First-principles data

crystal	symmetry	system	theory	remark	result	measured
Nb<sub>5</sub>Cr	Cmmm	at 5 gigapascals	DFT (r2SCAN)	-	N(E) within ~0.2 eV of E<sub>F</sub> 1.180 states/eV per atom	-
AlSb	-	at 1 gigapascals	DFT (r2SCAN)	without LO-TO splitting	highest-frequency Γ mode without LO–TO splitting 322 cm^-1	AlSb (F-43m) at ambient pressure: highest zone-centre phonon = 319 cm⁻¹ (infrared reststrahlen reflectivity)